MACE-MPA-0+D3(BJ) (machine-learned potential) predicts that InGaO3 (R3c) has a ΔE_mix vs. R3̄c In₂O₃ and R3̄c Ga₂O₃ of 20.37 meV per atom. LAK gives wurtzite aluminium arsenide (No. 186) (remark: doubtful: it includes the strain energy of another functional's geometry) an E_f of -0.57 eV per atom. As measured, AlAs (F-43m) has a formation enthalpy of -116.3 kJ/mol, or -0.6027 eV/atom (298.15 K). r²SCAN+rVV10 gives the (11-20) surface of TiMoN2 (P-6m2) (8.6 Å film) (remark: doubtful: it includes the strain energy of another functional's geometry) a surface energy γ of 3.16 J/m^2. PBE+D3 predicts that beta-indium(II) selenide (No. 194) (remark: doubtful: it includes the strain energy of another functional's geometry) has an E_f of -0.57 eV per atom. In experiments on InSe (R3m), the formation enthalpy is -118 kJ/mol, or -0.611 eV per atom (at 298 K). r2SCAN meta-GGA gives 3C-aluminium nitride(1 1 0) (slab thickness = 7.8 Å) an average nearest-neighbor distance of 1.836 Å, a film thickness measured between the outermost atomic centers of 6.140 Å and a min. internuclear distance of 1.779 Å. RPBE predicts that a neutral vacant Sb site (site 3 of 3) in ordered AlAs₀.₅Sb₀.₅ (No. 1) (24-atom supercell, elemental reference states) (remark: doubtful: it includes the strain energy of another functional's geometry) has a formation energy of 2.92 eV. DFT (PBE) predicts that WNbSi₄(1 0 0) (No. 12) (slab thickness = 4.0 Å) has a density of states within about 0.2 eV of the Fermi energy of 0.854 states/eV per atom. SevenNet-l3i5+D3(BJ) (machine-learned potential) predicts that a neutral vacant Zr site in zirconium oxide (No. 137) (48-atom supercell, Zr-rich conditions) has a formation energy of 16.34 eV. DFT (PBE) gives rhombohedral elemental bismuth(101̄1) (slab thickness = 18.9 Å) a vacuum work function of 4.24 eV. As measured, Bi (R-3m) has a work function of 4.22 eV (photoelectric). DFT (PBE) gives Re₂N(101̄0) (No. 194) (slab thickness = 9.8 Å) a density of states within about 0.2 eV of the Fermi energy of 0.539 states/eV per atom. AM05 predicts that ZnCd₂SeTe₂ (No. 156) has a calculated E_g of 0.21 eV. HSE06@PBE gives the (11-20) surface of MgZnO2 (P-6m2) (7.0 Å film) a calculated E_g of 2.93 eV. Experiment gives Mg0.5Zn0.5O (alloy) a band gap of 4.5 eV (film, metastable solid solution). PBE+D3(BJ) predicts that Br incorporated on the Te sublattice (site 1 of 6) in Bi₃SbTe₆ (No. 8) (substituted fraction x = 1/18) has a ΔE_sub of -0.35 eV. DFT (PBEsol) predicts that alpha-quartz germanium oxide(0001) (slab thickness = 17.1 Å) has an electron affinity (EA) of 5.14 eV. r²SCAN+rVV10 gives SnPb₂Se₃ (No. 164) an E_f of -0.59 eV per atom. r2SCAN meta-GGA gives Mg₃Cs₃Br₅Cl₄ (No. 2) an average nearest-neighbor distance around Br (CN = 2) of 2.688 Å.